Relaxed structures from a DFT study of Co on Sr's site in SrTiO3 (Pm-3m)

They can include metastable forms and reference structures, such as a clean host or a free molecule. Learned potentials proposed many of the starting structures, and made any amorphous part.

A periodic cell (CoO36Sr11Ti12, charge +3, net moment 2 μB), relaxed in DD-RSH-CAM:
60
Lattice="3.9067 7.8133 3.9067 3.9067 3.9067 -7.8133 -3.9067 7.8133 -3.9067" pbc="T T T"
Ti 1.827 9.869 -9.704
O -0.038 9.864 -9.511
Sr 3.808 7.824 -7.851
Sr 3.82 11.769 -7.886
O 1.826 5.995 -7.802
O 2.028 9.782 -7.84
Sr -0.054 11.766 -7.798
O 1.9 13.703 -7.818
Sr 3.891 15.49 -7.806
Ti 2.037 5.818 -5.952
Ti 5.674 9.706 -6.017
O 2.007 15.739 -5.975
O 5.719 15.663 -5.953
O 3.893 5.908 -5.878
O -0.056 9.679 -5.934
O 1.822 11.77 -5.881
O 3.958 13.528 -5.936
Ti 1.878 13.623 -5.942
Ti 5.829 13.811 -5.875
O 2.013 7.895 -5.842
O 5.803 7.892 -5.832
Ti 1.83 9.726 -5.85
Ti -2.107 9.822 -5.802
O 3.911 9.945 -5.762
O -0.049 6.019 -5.726
Sr -0.047 11.674 -4.017
O 2.007 5.884 -3.905
Sr 3.846 7.776 -3.909
Sr -0.037 7.852 -3.906
O -1.905 9.845 -3.908
O 1.845 9.85 -3.918
O 6.15 9.864 -3.946
Sr 3.915 11.728 -3.945
O 2.082 13.76 -3.922
Sr 3.899 15.668 -3.944
O -0.015 13.535 -2.176
O -0.075 5.84 -2.138
Ti 1.854 5.866 -2.075
O 3.883 9.771 -2.071
Ti 2.102 13.642 -2.099
O 1.874 7.858 -2.019
Ti -1.998 9.73 -2.011
Ti 1.919 9.733 -2.004
O -0.033 2.206 -1.908
O 1.992 3.953 -1.948
O 3.904 5.967 -1.895
O -1.901 7.862 -1.915
O -0.022 9.846 -1.913
O 1.952 11.814 -1.898
O 5.74 11.779 -1.948
O 1.545 15.631 -1.892
Ti 5.855 9.801 -1.823
Co 0.111 14.964 -0.722
Sr 3.86 7.876 -0.162
O 1.799 5.978 -0.011
O 2.009 9.694 0.022
O 5.708 9.769 0.018
Sr 3.888 11.721 -0.024
O 1.436 13.89 -0.045
O 2.453 7.672 2.281

A periodic cell (CoO36Sr11Ti12, charge +2, net moment 1 μB), relaxed in DD-RSH-CAM with forces of up to 0.17 eV/Å left:
60
Lattice="3.9067 7.8133 3.9067 3.9067 3.9067 -7.8133 -3.9067 7.8133 -3.9067" pbc="T T T"
O 1.975 7.819 -9.694
Ti 2.076 13.736 -9.641
O 2.005 9.919 -7.914
Sr 0.023 11.727 -7.853
O 1.824 13.552 -7.864
Sr 3.949 15.616 -7.748
O 3.935 5.721 -6.192
O 2.065 7.719 -5.984
O -0.019 9.665 -6.045
Ti -1.863 9.785 -6.042
O 3.864 13.662 -5.977
O 1.912 15.58 -5.963
Ti 1.806 5.844 -5.858
O 5.775 7.766 -5.878
O 3.877 9.773 -5.856
O -0.033 5.898 -5.776
Ti 2.004 9.817 -5.84
O 1.915 11.684 -5.805
Ti 5.889 13.58 -5.769
Ti 1.984 13.725 -5.797
O 3.861 17.495 -5.785
O -2.074 7.823 -5.602
O 2.045 5.861 -3.969
Co -3.347 8.43 -4.023
O 1.858 9.675 -3.974
O 5.851 9.737 -3.953
O -1.796 9.9 -3.951
Sr 0.091 7.798 -3.897
Sr 3.888 7.851 -3.874
Sr 3.887 11.701 -3.897
Sr 0.102 11.769 -3.919
O 5.634 13.588 -3.945
O 1.995 13.772 -3.914
Sr 3.947 15.599 -3.949
O -2.204 7.959 -2.381
O -0.062 5.929 -2.082
O 3.873 9.745 -2.066
Ti 5.932 9.821 -2.059
O 1.943 11.7 -2.052
O -0.038 13.59 -2.074
O 1.902 3.83 -1.992
Ti -1.947 5.773 -1.966
O 3.865 5.816 -1.9
Ti 2.003 5.902 -1.934
O 1.959 7.786 -1.947
O -0.011 9.712 -1.853
Ti 2.04 9.783 -1.895
O 5.786 11.679 -1.892
Ti 1.87 13.678 -1.855
O -0.036 1.844 -1.706
Sr -0.008 4.018 -0.039
O 1.866 5.809 -0.05
Sr 0.058 7.799 0.041
Sr 3.904 7.802 -0.005
O 5.714 9.649 -0.019
O 2.07 9.813 -0.012
Sr 3.895 11.727 -0.001
O 1.875 13.48 -0.032
O 1.891 7.778 1.839
Ti 1.988 5.883 1.977

A periodic cell (CoO36Sr11Ti12, charge +1, net moment 4 μB), relaxed in DD-RSH-CAM with forces of up to 0.12 eV/Å left:
60
Lattice="3.9067 7.8133 3.9067 3.9067 3.9067 -7.8133 -3.9067 7.8133 -3.9067" pbc="T T T"
O 2.028 7.769 -9.665
O 1.925 15.592 -9.681
O 2.013 9.957 -7.944
Sr 0.021 11.731 -7.909
O 1.79 13.501 -7.918
Sr 3.914 15.626 -7.769
O 3.86 5.767 -6.283
O 1.931 7.789 -6.039
O -0.036 9.766 -6.046
Ti -1.85 9.855 -5.972
O 3.878 13.69 -6.025
O 1.87 15.562 -6.007
Ti 1.977 5.869 -5.905
O 3.866 9.728 -5.854
O -0.069 5.855 -5.769
Ti 2.021 9.796 -5.838
O 1.955 11.702 -5.792
O -0.038 13.599 -5.813
Ti 1.958 13.703 -5.802
O 3.837 17.439 -5.761
Ti 5.826 13.633 -5.746
O -2.053 7.786 -5.511
Sr 0.018 3.949 -3.952
O 2.093 5.94 -4.017
O 1.85 9.66 -3.98
Sr 0.092 7.822 -3.915
Sr 3.909 7.858 -3.886
Co -3.159 8.547 -3.93
O 5.855 9.784 -3.931
O -1.792 9.915 -3.942
Sr 0.061 11.747 -3.905
Sr 3.877 11.699 -3.875
O 5.528 13.583 -3.94
O 2.005 13.788 -3.936
Sr 3.93 15.616 -3.925
O -2.197 7.794 -2.482
O 1.839 3.877 -2.116
O -0.053 5.937 -2.112
O 3.864 9.748 -2.075
O 1.909 11.663 -2.091
O -0.052 13.618 -2.088
Ti -1.93 5.818 -1.99
Ti 5.921 9.812 -2.033
Ti 1.997 5.904 -1.936
O 1.972 7.78 -1.922
Ti 2.033 9.79 -1.886
Ti -1.86 9.868 -1.897
O 5.793 11.664 -1.854
O -0.031 9.681 -1.838
Ti 1.956 13.677 -1.839
O -0.021 1.724 -1.477
O 1.86 5.764 -0.065
Sr 0.029 3.98 0.002
Sr 0.038 7.806 0.038
Sr 3.909 7.794 0.032
O 5.672 9.597 0.036
O 2.119 9.817 0.002
O 1.862 13.359 -0.042
O 1.857 7.779 1.817
Ti 2.028 5.931 1.995

A periodic cell (CoO36Sr11Ti12, net moment 3 μB), relaxed in DD-RSH-CAM:
60
Lattice="3.9067 7.8133 3.9067 3.9067 3.9067 -7.8133 -3.9067 7.8133 -3.9067" pbc="T T T"
O 1.949 7.767 -9.671
O 2.018 9.897 -7.87
Sr 0.025 11.737 -7.857
O 1.789 13.553 -7.87
Sr 0.035 7.806 -7.817
Sr 3.937 11.729 -7.765
Sr 3.927 15.632 -7.753
O 3.853 5.739 -6.169
O 1.958 7.798 -5.98
O -0.04 9.725 -6.004
O 3.845 13.661 -5.989
O 1.903 15.597 -5.954
Ti 1.987 5.836 -5.883
Ti -1.879 9.834 -5.92
O -0.069 5.887 -5.753
O 5.779 7.78 -5.786
Ti 2.006 9.773 -5.834
O 3.862 9.766 -5.811
O 1.906 11.711 -5.783
Ti 1.971 13.692 -5.799
Ti 5.895 13.67 -5.758
O 3.845 17.503 -5.736
O -2.083 7.787 -5.606
O 2.068 5.929 -3.969
Sr 0.002 3.942 -3.908
Sr 0.064 7.825 -3.902
Sr 3.917 7.839 -3.867
Co -3.232 8.438 -3.909
O 1.842 9.682 -3.94
O 5.854 9.777 -3.907
O -1.798 9.886 -3.92
Sr 0.041 11.74 -3.891
Sr 3.897 11.715 -3.872
O 5.583 13.6 -3.914
O 1.997 13.776 -3.906
O -2.065 7.783 -2.233
O 1.899 3.882 -2.076
O -0.038 5.869 -2.072
O 1.934 11.684 -2.05
O -0.055 13.586 -2.063
Ti -1.939 5.894 -1.962
O 3.86 9.73 -2.045
Ti 5.91 9.797 -1.996
O 3.861 5.842 -1.879
Ti 1.984 5.901 -1.921
O 1.915 7.793 -1.91
Ti -1.884 9.843 -1.897
Ti 2.014 9.794 -1.891
Ti 1.957 13.696 -1.854
O -0.034 9.747 -1.825
O 5.752 11.68 -1.838
O -0.045 1.859 -1.661
Sr 0.024 3.969 0.019
O 1.852 5.776 -0.033
O 5.698 9.633 0.035
O 2.069 9.812 0.009
O 1.857 13.451 -0.004
Sr 3.918 7.811 0.053
O 1.878 7.776 1.846
Ti 2.02 5.928 2.011
